{"compound": "Ta2Ru", "space_group": "P-3m1, trigonal", "method": "r²SCAN-L", "volume [Å³/atom]": 17}
{"compound": "Ta5NbC4", "space_group": "P4/m", "system": "at 1.5 GPa", "method": "CHGNet 0.3.0 (machine-learned potential)", "volume [Å³/atom]": 12}
{"compound": "ordered BeZn0.5Cd0.5Se2", "space_group": "Pc, monoclinic", "method": "GGA-PBEsol", "volume [Å³/atom]": 21}
{"compound": "Ta2CoAl3", "space_group": "R-3m, rhombohedral", "method": "BEEF-vdW", "volume [Å³/atom]": 15}
{"compound": "Lu2OSeF2", "space_group": "R-3m, rhombohedral", "method": "HSE", "volume [Å³/atom]": 15}
{"compound": "BaBiO2I", "space_group": "I4mm", "method": "AM05", "volume [Å³/atom]": 25, "measured": "BaBiO2I (Cmcm): volume 24.69 Å³/atom (diffraction)"}
{"compound": "InGeSn4Te6", "space_group": "C2/m, monoclinic", "method": "PET-OMat-S (machine-learned potential)", "volume [Å³/atom]": 32}
{"compound": "platinum(II) sulfide", "space_group": "P42/m, tetragonal", "method": "GFN1-xTB (tight binding)", "volume [Å³/atom]": 18, "measured": "PtS (P42/mmc): volume 18.36 Å³/atom (diffraction)"}
{"compound": "GeAl2ZrO6", "space_group": "P-3m1, trigonal", "method": "GGA-PBEsol", "volume [Å³/atom]": 11}
{"compound": "2H-YCuO2", "method": "HSE", "volume [Å³/atom]": 15}
{"compound": "ZrTiSi", "space_group": "I4/mmm, tetragonal", "system": "+2.4% (001) biaxial strain", "method": "PET-OMat-S (machine-learned potential)", "volume [Å³/atom]": 18}
{"compound": "ordered MgSe0.5Te0.5", "space_group": "R3m, rhombohedral", "system": "-1.2% (0001) biaxial strain", "method": "r²SCAN", "volume [Å³/atom]": 29}